Computed values

- Ti2WGa (Fm-3m): r2SCAN mean atomic volume 15.6 Å³/atom
- Ho3Pt4Al4 (Immm): r2SCAN+rVV10 mean atomic volume 18.5 Å³/atom
- monoclinic Ca3Fe12MnO48Ti16 (Cm, no. 8): r2SCAN+U mean atomic volume 10.5 Å³/atom
- tetragonal Dy4SnTe3 (I4/mmm, no. 139): r2SCAN mean atomic volume 29.3 Å³/atom
- tetragonal Au2O4Sr (I4_1/a, no. 88): r2SCAN+U mean atomic volume 14.0 Å³/atom; vs measured: volume = 13.88 Å³/atom (diffraction)
- dolomite-type B2BaO6Ti (R-3, no. 148): HSE06 mean atomic volume 12.1 Å³/atom; vs measured: volume = 11.92 Å³/atom (diffraction)
- CsGaBi (P4/nmm): r2SCAN+rVV10 mean atomic volume 37.6 Å³/atom
- rhombohedral CaO3Ti (R-3, no. 148): r2SCAN mean atomic volume 12.1 Å³/atom; vs measured: CaO3Ti (Pnma): volume = 11.17 Å³/atom (diffraction)
- BiScS3 (R3c): r2SCAN+rVV10 mean atomic volume 23.7 Å³/atom
- AlC2Zr3 MAX phase: PBEsol mean atomic volume 15.6 Å³/atom
- triclinic Ir6O36PrY17 (P1, no. 1): r2SCANh mean atomic volume 13.6 Å³/atom
- orthorhombic Co2Dy2Ga (Immm, no. 71): revTPSS mean atomic volume 17.5 Å³/atom
- double perovskite CrFeLa2O6 (P2_1/c, no. 14): r2SCAN+U mean atomic volume 12.0 Å³/atom
- orthorhombic CuGePS (Pca2_1, no. 29): r2SCAN mean atomic volume 18.7 Å³/atom
- monoclinic AgC3O3N2H3S (P2_1/c, no. 14): r2SCAN+D4 mean atomic volume 10.7 Å³/atom; vs measured: volume = 11.23 Å³/atom (298 K, diffraction)
- FeSi-type RuSi: r2SCAN+rVV10 mean atomic volume 12.9 Å³/atom